Calculated properties

Task: estimate the MACE-MPA-0 (machine-learned potential) result for CoPtCu (No. 107).
Answer: G_Hill 78.11 GPa, Young's modulus E in the Hill approximation 204.0 GPa, elastic tensor component C11 309.4 GPa, elastic tensor component C12 86.43 GPa, elastic tensor component C13 142.8 GPa and elastic tensor component C33 216.4 GPa

Task: estimate the PET-OMAD-S (machine-learned potential) result for BiSe3 (No. 123).
Answer: G_Hill 18.14 GPa, Young's modulus E in the Hill approximation 50.07 GPa, elastic tensor component C11 128.0 GPa, elastic tensor component C12 35.87 GPa, elastic tensor component C13 36.99 GPa and elastic tensor component C33 151.9 GPa

Task: estimate the PET-OMat-S (machine-learned potential) result for Sn4GeSi7 (No. 8).
Answer: G_Hill 34.28 GPa, Young's modulus E in the Hill approximation 85.80 GPa, Poisson's ratio (Voigt–Reuss–Hill average) 0.251, Vickers hardness predicted by an empirical model 5.177 GPa, polycrystalline longitudinal sound velocity 5.050 km/s and polycrystalline shear wave velocity 2.911 km/s

Task: estimate the MACE-MPA-0 (machine-learned potential) result for ordered In0.5GaAl0.5O3 (No. 146).
Answer: G_Hill 84.93 GPa, Young's modulus E in the Hill approximation 220.8 GPa, elastic tensor component C11 334.8 GPa, elastic tensor component C12 148.6 GPa, elastic tensor component C13 103.8 GPa and elastic tensor component C33 284.7 GPa

Task: estimate the SevenNet-l3i5 (machine-learned potential) result for PbCaFe2O6 (No. 123).
Answer: G_Hill 57.29 GPa, Young's modulus E in the Hill approximation 147.4 GPa, elastic tensor component C11 187.4 GPa, elastic tensor component C12 73.05 GPa, elastic tensor component C13 81.72 GPa and elastic tensor component C33 187.3 GPa

Q: What does DFT (r2SCAN) give for ordered YSc1.5Ga0.5N3 (No. 12)?
A: The G_Hill is 109.3 GPa and the Young's modulus E in the Hill approximation is 275.4 GPa.

Q: What does MACE-MPA-0+D3(BJ) (machine-learned potential) give for Sr2HfZrO6 (C2/m)?
A: The G_Hill is 83.49 GPa, the Young's modulus E in the Hill approximation is 213.2 GPa and the structural energy difference relative to the Pmna form is -0.710 meV/atom.

Q: What does DFT (PBEsol) give for ZrVF6 (No. 139)?
A: The G_Hill is 36.77 GPa, the Young's modulus E in the Hill approximation is 96.77 GPa and the Poisson's ratio (Voigt–Reuss–Hill average) is 0.316.

Q: What does DFT (PBEsol) give for Ga3AsSb2 (No. 119)?
A: The G_Hill is 33.77 GPa, the Young's modulus E in the Hill approximation is 84.43 GPa, the elastic tensor component C11 is 106.8 GPa, the elastic tensor component C12 is 21.72 GPa, the elastic tensor component C13 is 40.32 GPa and the elastic tensor component C33 is 88.06 GPa.

Q: What does PET-OMAD-S (machine-learned potential) give for Cd6S3Se2Te (No. 157)?
A: The G_Hill is 14.65 GPa, the Young's modulus E in the Hill approximation is 40.24 GPa, the elastic tensor component C11 is 73.17 GPa, the elastic tensor component C12 is 45.00 GPa, the elastic tensor component C13 is 38.96 GPa and the elastic tensor component C33 is 84.17 GPa.

Task: estimate the GFN1-xTB (tight binding) result for lonsdaleite Ge.
Answer: G_Hill 30.99 GPa, Young's modulus E in the Hill approximation 80.99 GPa, elastic tensor component C11 114.8 GPa, elastic tensor component C12 54.82 GPa, elastic tensor component C13 40.30 GPa and elastic tensor component C33 128.2 GPa
Experiment gives Ge (Fd-3m) a shear modulus of 55.7 GPa (isotropic average) and a Young's modulus of 129 GPa.

Task: estimate the PBE+D3(BJ) result for cubic RuSe2.
Answer: G_Hill 100.4 GPa, Young's modulus E in the Hill approximation 247.2 GPa, elastic tensor component C11 335.1 GPa, elastic tensor component C12 62.15 GPa and elastic tensor component C44 81.63 GPa

Task: estimate the DFT (PBE) result for wurtzite GaAs.
Answer: G_Hill 38.65 GPa, Young's modulus E in the Hill approximation 95.70 GPa, energy difference ΔE with respect to the zincblende phase 11.69 meV/atom, Poisson's ratio (Voigt–Reuss–Hill average) 0.238, Vickers hardness predicted by an empirical model 5.836 GPa and polycrystalline longitudinal sound velocity 4.739 km/s
In the lab, GaAs (F-43m) shows a Young's modulus of 116 GPa and a longitudinal speed of sound of 5.15 km/s (acoustic velocity for backward Brillouin scattering). In the lab, GaAs (cubic, F-43m) shows a Knoop hardness of 750 kgf/mm² (298 K). In the lab, GaAs (phase not stated) shows a shear modulus of 46.6 GPa (isotropic average). In the lab, GaAs (sphalerite, F-43m) shows a Poisson's ratio of 0.29.

Q: What does DFT (PBE) give for Cu2ScGaO4 (No. 164)?
A: The G_Hill is 48.68 GPa, the Young's modulus E in the Hill approximation is 130.7 GPa, the elastic tensor component C11 is 198.5 GPa, the elastic tensor component C12 is 73.37 GPa and the elastic tensor component C13 is 93.43 GPa.

Task: estimate the SevenNet-0 (machine-learned potential) result for LiY3Pd2Zn2 (No. 166).
Answer: G_Hill 8.04 GPa, Young's modulus E in the Hill approximation 23.05 GPa, elastic tensor component C11 71.43 GPa, elastic tensor component C12 63.39 GPa, elastic tensor component C13 48.24 GPa and elastic tensor component C33 65.16 GPa

Q: What does MACE-MPA-0 (machine-learned potential) give for MgZn5S3Se3 (No. 6)?
A: The G_Hill is 26.09 GPa, the Young's modulus E in the Hill approximation is 68.19 GPa, the Poisson's ratio (Voigt–Reuss–Hill average) is 0.307, the polycrystalline longitudinal sound velocity is 4.713 km/s, the polycrystalline shear wave velocity is 2.488 km/s and the Debye temperature (elastic) is 293.5 K.

Q: What does SevenNet-0 (machine-learned potential) give for RuPdPtNi (No. 47)?
A: The G_Hill is 69.89 GPa, the Young's modulus E in the Hill approximation is 189.8 GPa, the Poisson's ratio (Voigt–Reuss–Hill average) is 0.358, the polycrystalline longitudinal sound velocity is 4.810 km/s, the polycrystalline shear wave velocity is 2.261 km/s and the Debye temperature (elastic) is 314.3 K.

Q: What does SevenNet-l3i5+D3(BJ) (machine-learned potential) give for Cd3HgSe2Te2 (P3m1)?
A: The G_Hill is 10.03 GPa, the Young's modulus E in the Hill approximation is 27.86 GPa, the elastic tensor component C11 is 54.18 GPa, the elastic tensor component C12 is 38.77 GPa, the elastic tensor component C13 is 30.10 GPa and the elastic tensor component C33 is 68.98 GPa.

Q: What does DFT (PBE) give for ZrGeTe (P4/nmm)?
A: The G_Hill is 30.99 GPa, the Young's modulus E in the Hill approximation is 73.44 GPa, the elastic tensor component C11 is 162.9 GPa, the elastic tensor component C12 is 47.92 GPa, the elastic tensor component C13 is 38.39 GPa and the elastic tensor component C33 is 19.27 GPa.

Q: What does PET-MAD-S 1.6 (machine-learned potential) give for PbGe7 (No. 25)?
A: The G_Hill is 30.66 GPa, the Young's modulus E in the Hill approximation is 77.51 GPa, the Poisson's ratio (Voigt–Reuss–Hill average) is 0.264, the polycrystalline longitudinal sound velocity is 4.026 km/s, the polycrystalline shear wave velocity is 2.279 km/s and the Debye temperature (elastic) is 257.5 K.

Q: What does SevenNet-0 (machine-learned potential) give for ScCu (No. 221) (lattice fixed to that of ScAg)?
A: The G_Hill is 15.85 GPa, the Young's modulus E in the Hill approximation is 42.39 GPa, the elastic tensor component C11 is 66.23 GPa, the elastic tensor component C12 is 32.06 GPa, the elastic tensor component C44 is 15.07 GPa and the Poisson's ratio (Voigt–Reuss–Hill average) is 0.337.

Task: estimate the MACE-MPA-0 (machine-learned potential) result for Ba2ScTaO6 (No. 123).
Answer: G_Hill 90.90 GPa, Young's modulus E in the Hill approximation 226.1 GPa, elastic tensor component C11 290.3 GPa, elastic tensor component C12 90.57 GPa, elastic tensor component C13 81.44 GPa and elastic tensor component C33 242.4 GPa

Task: estimate the MACE-MPA-0 (machine-learned potential) result for Mg2GeZnO4 (P4/mmm).
Answer: G_Hill 50.01 GPa, Young's modulus E in the Hill approximation 133.6 GPa, elastic tensor component C11 190.4 GPa, elastic tensor component C12 111.5 GPa, elastic tensor component C13 111.5 GPa and elastic tensor component C33 173.0 GPa

Task: estimate the DFT (r2SCAN) result for Al (Fm-3m) (remark: doubtful).
Answer: G_Hill 46.64 GPa, Poisson's ratio (Voigt–Reuss–Hill average) 0.288, polycrystalline longitudinal sound velocity 7.447 km/s, polycrystalline shear wave velocity 4.063 km/s and Debye temperature (elastic) 537.0 K
Experimentally, Al (Fm-3m) has a shear modulus of 26 GPa (typical value), a Poisson's ratio of 0.34, a longitudinal speed of sound of 6.4 km/s (plate (bulk) velocity), a transverse speed of sound of 3.08 km/s (polycrystal, 293 K) and a Debye temperature of 428 K (referred to 0 K).